DFT results

orthorhombic TiMoSe4 [Imma] was studied in PBE, where its volume per atom equals 21.6 Å^3/atom.
MnFe2PtNi12 [R-3m] was studied in PET-OMat-S (machine-learned potential), where its volume per atom equals 11.4 Å^3/atom.
Within r2SCAN+D3(BJ), monoclinic ScB3N4 [C2/m] is found to have a volume per atom of 10.0 Å^3/atom.
As measured, unstrained NdMn2Si2 (I4/mmm) has a volume of 16.98 Å³/atom (diffraction). Within PBEsol, tetragonal NdMn2Si2 [I4/mmm] (-1% uniaxial deformation along [001]) is found to have a volume per atom of 15.6 Å^3/atom.
Within PBE+D3(BJ), trigonal VSnSe4 [P-3m1] (spin-unpolarized) is found to have a volume per atom of 22.1 Å^3/atom.
tetragonal Ni2AlSe2 [I4/mmm] was studied in LDA (remark: doubtful: it relaxed to a cell whose proportions differ from the given one's by over 8%), where its volume per atom equals 16.2 Å^3/atom.
In the lab, Lu2O3 (I213) shows a volume of 13.94 Å³/atom (diffraction). B-type lutetium sesquioxide was studied in PBE, where its volume per atom equals 13.3 Å^3/atom.
In experiments on unstrained CaCO3 (R-3c), the volume is 12.25 Å³/atom (diffraction). Within r2SCAN, calcite CaCO3 [R-3c] (+0.8% biaxial strain in the (0001) plane) is found to have a volume per atom of 12.4 Å^3/atom.
Experiment gives ZrSiO4 (I41/amd) a volume of 10.91 Å³/atom (diffraction). orthorhombic zirconium(IV) silicate [Cmmm] was studied in LDA, where its volume per atom equals 10.0 Å^3/atom.
rhombohedral SnSSe [R3m] was studied in vdW-DF-C09, where its volume per atom equals 22.8 Å^3/atom.
SnSi4Ge5 [Cm] (+2.4% biaxial strain in the (010) plane) was studied in PET-OMat-S (machine-learned potential), where its volume per atom equals 24.2 Å^3/atom.
Ti3IrSi4 [Pm] (+1% biaxial strain in the (001) plane) was studied in MACE-MPA-0 (machine-learned potential), where its volume per atom equals 14.4 Å^3/atom.